Computed values

[DFT (PBE)] Cd2BaP2 [P-3m1], (0001)-plane biaxial strain: -1.6%: volume = 25.5 Å³ per atom
[vdW-DF] α-PbO2-type MgH2, initially orthorhombic Pca2_1: volume = 10.4 Å³ per atom; vs experimental value: MgH2 (P42/mnm): volume = 10.27 Å³/atom (diffraction)
[DFT-LDA] VBiC2 [P63mc], (0001)-plane biaxial strain: -2.4%: volume = 16.0 Å³ per atom
[r²SCAN+D4] LuF3 [P-3m1]: volume = 13.2 Å³ per atom
[DFT (PBE)] sinoite (Si2N2O): volume = 12.1 Å³ per atom; vs experimental value: volume = 11.81 Å³/atom (diffraction)
[DFT (PBEsol)] LaHO2 [P21/m], (001)-plane biaxial strain: -4.5%: volume = 12.4 Å³ per atom
[DFT (PBE)] Te [Pm-3m]: volume = 32.7 Å³ per atom; vs experimental value: Te (P3121): volume = 33.99 Å³/atom (diffraction)
[PET-OMAD-S (machine-learned potential)] VTaN2 [Imm2], ε_[010] = -3%, uniaxial: volume = 9.4 Å³ per atom
[DFT (PBE)] Ti4HfC2N3 [Imm2]: volume = 10.3 Å³ per atom
[MACE-MPA-0 (machine-learned potential)] In4Sb3P [P-43m]: volume = 33.5 Å³ per atom
[PW91] MgCuPCl [Pmm2], +0.75% uniaxial strain along [100]: volume = 22.8 Å³ per atom
[DFT (PBEsol)] Zn2SeTe [P2]: volume = 22.6 Å³ per atom
[PET-OMAD-S (machine-learned potential)] SnGeO4 [P321], at 0.5 GPa: volume = 20.0 Å³ per atom
[MACE-MPA-0 (machine-learned potential)] Al4CuRh [P4/mmm]: volume = 16.6 Å³ per atom
[MACE-MPA-0 (machine-learned potential)] CaCO3 [R-3c], at 5 GPa: volume = 11.9 Å³ per atom; vs experimental value: CaCO3 (R-3c) at ambient pressure: volume = 12.24 Å³/atom (diffraction)
[SevenNet-l3i5 (machine-learned potential)] CdGe2Te3 [P-3m1]: volume = 27.6 Å³ per atom
[DFT (PBEsol)] scotlandite (PbSO3), (010)-plane biaxial strain: +0.75%: volume = 14.6 Å³ per atom; vs experimental value: unstrained PbSO3 (P21/m): volume = 14.77 Å³/atom (diffraction)
[DFT (PBE)] Ge3Sn3N8 [P-6], +1.2% biaxial strain in the (0001) plane: volume = 15.0 Å³ per atom
[PET-OMat-S (machine-learned potential)] CuCo3 [I4/mmm], (110)-plane biaxial strain: -1.6%: volume = 10.9 Å³ per atom
[DFT (PBEsol)] anatase-type ZrO2 [I41/amd], ε_[001] = +1%, uniaxial: volume = 14.3 Å³ per atom; vs experimental value: unstrained ZrO2 (P21/c): volume = 11.88 Å³/atom (diffraction)
[GFN1-xTB (tight binding)] In2GaAlN4 [Aem2]: volume = 14.7 Å³ per atom
[DFT-LDA] α-GeTe [R3m], -0.8% biaxial strain in the (0001) plane: volume = 25.8 Å³ per atom; vs experimental value: unstrained GeTe (Fm-3m): volume = 26.81 Å³/atom (diffraction)
[PET-OMAD-S (machine-learned potential)] TaCo3 [R-3m], +2.4% biaxial strain in the (0001) plane: volume = 11.9 Å³ per atom; vs experimental value: unstrained TaCo3 (R-3m): volume = 12.21 Å³/atom (diffraction)
[DFT (PBE)] ZrHf3O8 [C2/m]: volume = 12.6 Å³ per atom